We ran r2SCAN on Ti8Ge in I4/mmm, tetragonal (uniaxial strain ∥ [110]: +1%) and found that its V/N is 16.8 Å^3/atom.

When In5AlN4Sb2 in P3m1, trigonal is calculated with PBEsol, the V/N is 19.1 Å^3/atom.

We ran rev-vdW-DF2 on TaW2S6 in Cm, monoclinic (uniaxial strain ∥ [010]: +1.6%) and found that its V/N is 18.4 Å^3/atom.

When Gd2Cu2In in P4/mbm, tetragonal is calculated with PBEsol, the V/N is 20.8 Å^3/atom.

When AlB7N8 in Imm2, orthorhombic is calculated with GFN1-xTB (tight binding) (remark: doubtful: it relaxed to a cell whose proportions differ from the given one's by over 8%), the V/N is 10.6 Å^3/atom.

When Ba2CoKN in P4/mmm is calculated with PET-OMat-S (machine-learned potential), the V/N is 27.7 Å^3/atom.

When Pt6Cu8SnPb in P-1, triclinic (-1.5% isotropic strain within the (001) plane) is calculated with r2SCAN, the V/N is 14.2 Å^3/atom.

When FeZn12 in Im-3, cubic is calculated with r2SCAN+rVV10, the V/N is 14.3 Å^3/atom.

We ran SevenNet-0 (machine-learned potential) on CsIF6 in R-3m and found that its V/N is 23.9 Å^3/atom.

When Ga3Al3N5P in Pmm2, orthorhombic is calculated with r2SCAN, the V/N is 12.2 Å^3/atom.

We ran r2SCAN on Ru2Si in P-62m, hexagonal and found that its V/N is 13.1 Å^3/atom.

We ran MACE-MPA-0 (machine-learned potential) on Hf3Pd2Ni2P4 in Pm, monoclinic and found that its V/N is 15.6 Å^3/atom.

We ran PET-OMat-S (machine-learned potential) on Ti5Pb3 in P63/mcm, hexagonal (uniaxial strain ∥ [0001]: +2.4%) and found that its V/N is 20.6 Å^3/atom.

We ran r2SCAN on tetragonal Pt2Si and found that its V/N is 15.5 Å^3/atom. Experimentally, it has a volume of 15.49 Å³/atom (diffraction).

We ran r2SCAN+D3(BJ) on C6H16O4P2 in P-1 (at 2 GPa) and found that its V/N is 7.8 Å^3/atom. As measured, C6H16O4P2 (P-1) at ambient pressure has a volume of 9.21 Å³/atom (294 K, diffraction).

We ran r2SCAN on antifluorite K2ReCl6 (uniaxial strain ∥ [001]: +3%) (remark: not the ground state) and found that its V/N is 26.9 Å^3/atom. Measurements on unstrained K2ReCl6 (Fm-3m) find a volume of 26.64 Å³/atom (diffraction).

We ran SevenNet-0 (machine-learned potential) on LiBa4Ta3O12 in Im-3m, cubic and found that its V/N is 14.3 Å^3/atom. When LiBa4Ta3O12 (P63mc) is measured, the volume is 13.91 Å³/atom (diffraction).

When TiAgGa in P63/mmc is calculated with rSCAN, the V/N is 16.2 Å^3/atom.

We ran r2SCAN on A15 V3Pd in Pm-3n, cubic (uniaxial strain ∥ [111]: +1.5%) and found that its V/N is 13.7 Å^3/atom. In experiments on unstrained V3Pd (Pm-3n), the volume is 14.07 Å³/atom (diffraction).

We ran B1WC on Ag2MgGeS4 in I-42m and found that its V/N is 18.6 Å^3/atom.

When Li5HCl4 in I4/mmm, tetragonal (uniaxial strain ∥ [110]: +2%) is calculated with PBEsol, the V/N is 15.3 Å^3/atom.

When Ti2IrPtNi2Ga2 in P-4m2, tetragonal is calculated with SOGGA, the V/N is 13.4 Å^3/atom.

When Cd7BeS6Se2 in P3m1, trigonal (+1% isotropic strain within the (11-20) plane) is calculated with HSE06, the V/N is 25.2 Å^3/atom.

We ran LDA on FeN3O3Br in P63mc (at 2 GPa) and found that its V/N is 14.4 Å^3/atom.